SrZn2As2 [P-3m1]
functional: DFT (r2SCAN)
average volume per atom: 22 Å3/atom

wurtzite indium(III) antimonide, ε_biax = +2% in the (11-20) plane
functional: DFT (PBE)
average volume per atom: 38 Å3/atom
measured: unstrained InSb (F-43m): volume 33.98 Å³/atom (diffraction)

KLaZr2O6 [P4/mmm]
functional: DFT (PBE)
average volume per atom: 14 Å3/atom

cubic CsPbBr3 [Pm-3m]
functional: DFT (PBE)
average volume per atom: 43 Å3/atom
measured: volume 40.45 Å³/atom (diffraction)

CdHg3Zn2S6 [P3m1]
functional: DFT (PBEsol)
average volume per atom: 23 Å3/atom

Si2N2O [Cmc21]
functional: DFT (PBEsol)
average volume per atom: 12 Å3/atom
measured: volume 11.76 Å³/atom (diffraction)

CrNiP2 [P-3m1]
functional: PET-OMat-S (machine-learned potential)
average volume per atom: 13 Å3/atom

Sc2AlN3 [P-3m1]
functional: PET-OMAD-S (machine-learned potential)
average volume per atom: 12 Å3/atom